First-principles data

Ba2SrCaNb4O12 [I4/mmm, no. 139] by r2SCAN meta-GGA -> heat of formation -3.13 eV per atom
Mn2HgSn [Pmmm], Al substituting for Sn, 1 in 8 by PET-OMat-S (machine-learned potential) -> substitutional energy -0.62 eV
Ag2Al5 [R-3m, no. 166] by EAM (force field) -> modulus of rigidity (Hill average) 28.02 GPa, aggregate Young's modulus Y (VRH) 75.95 GPa, C11 126.5 GPa, C12 69.22 GPa, C13 64.75 GPa, C33 136.1 GPa
rhodium monoboride (RhB) [P63/mmc, no. 194], (10-10) facet, film thickness 11.6 Å by DFT (PBE) -> density of states within about 0.2 eV of the Fermi energy 0.203 states/eV per atom
cobalt disilicide (CoSi2), (111) slab, around 9 angstroms thick, outermost silicon swapped out for iron by DFT (PBEsol) -> work function φ 4.09 eV
half-Heusler ZrCoBi, neutral vacant Co site, 48 atoms per supercell, pure elements as reference by DFT (PBE) -> ΔEf 1.56 eV
RhCuAl4 [I422], Pt substituting for Rh, 1 in 4 by DFT (PBE) -> a-axis lattice constant 6.064 Å, c 5.024 Å, average distance from the dopant site to its 10 nearest neighbors 2.606 Å, change in cell volume per atom 0.514 %
orthorhombic germanium monosulfide by rev-vdW-DF2 -> a-axis lattice constant 10.60 Å, b lattice parameter 3.688 Å, c 4.270 Å, ρ 4.168 g/cc, average nearest-neighbour interatomic distance 2.457 Å, avg. interlayer spacing 5.297 Å [lab value: a = 10.494, b = 3.642, c = 4.305 Å (orthorhombic layered, single crystal, 300 K, single-crystal XRD, on the paper's own axes), density 4.2 g/cm³ (orthorhombic, B16 type)]
Co2Cu2Al [Imm2], (110) surface, 6.2 Å film by r2SCAN meta-GGA (remark: doubtful: it includes the strain energy of another functional's geometry) -> surface energy 1.65 J/m²
B1 hafnium mononitride, neutral H interstitial, 32-site supercell, μ_N at the N-rich limit by TPSS (remark: doubtful: it includes the strain energy of another functional's geometry) -> ΔEf 1.50 eV
In2AlGaP3As [Pmm2, no. 25] by DFT (PBE) -> mean Ga–neighbor distance (4 nearest neighbors) 2.427 Å
RuCo2, (100) slab, ~9 Å thick ({10-12} of the parent hexagonal lattice), outermost Co replaced by Rh by DFT (PBEsol) -> magnetization M 0.80 μ_B/atom
LiVO2 [P4/mmm, no. 123] by DFT (PBEsol) -> density of states within about 0.4 eV of the Fermi energy 0.519 states/eV per atom, maximum atom-resolved spin moment 1.007 μ_B
Pb4TeSSe2 [P4mm], (110) surface, 9.2 Å film by DFT (PBEsol) -> average nearest-neighbour interatomic distance 2.871 Å, film thickness measured between the outermost atomic centers 6.358 Å, closest atom–atom distance 2.696 Å
trigonal barium disilicide [P-3m1, no. 164] by DFT (PBE) -> density of states within about 0.2 eV of the Fermi energy 0.342 states/eV per atom, average Fermi velocity 5.686 10⁵ m/s
Na7W [Pm-3, no. 200] by PET-OMAD-S (machine-learned potential) -> mean atomic volume 27.9 Å^3/atom
InGaAlSb3 (010) [Cm, no. 8], film thickness 19.9 Å by DFT (PBEsol) -> average nearest-neighbour interatomic distance 2.676 Å, film thickness measured between the outermost atomic centers 18.33 Å, closest atom–atom distance 2.634 Å
hcp Al [P63/mmc], (0001) surface, 9.4 Å film by DFT (PBEsol) (remark: doubtful) -> density of states within about 0.2 eV of the Fermi energy 0.519 states/eV per atom
RuCoNiAl (110) [F-43m, no. 216], film thickness 4.1 Å by DFT (PBEsol) -> density of states within about 0.2 eV of the Fermi energy 1.276 states/eV per atom, spin polarization near the Fermi level -35.34 %, maximum atom-resolved spin moment 1.641 μ_B
CsRbGeF6 [F-43m, no. 216] by rSCAN (remark: doubtful) -> highest phonon frequency at q = 0 for the cell used in the calculation 623.8 cm^-1
niobium metal (Nb), (110) slab, around 12 angstroms thick, outermost niobium swapped out for tantalum by WC -> density of states within about 0.2 eV of the Fermi energy 1.558 states/eV per atom
ordered Ge0.5Si0.5O2 (100) [Pmn21, no. 31], film thickness 8.3 Å by r2SCAN meta-GGA -> ionisation energy 7.25 eV
ordered GaAs0.4Sb0.6 (11-20) [R3m, no. 160], film thickness 8.5 Å by r²SCAN+rVV10 (remark: doubtful: it includes the strain energy of another functional's geometry) -> surface energy 0.66 J/m²
CoNiGeSi [Pmc21, no. 26] by DFT (PBE) (remark: doubtful: it includes the strain energy of another functional's geometry) -> heat of formation -0.30 eV per atom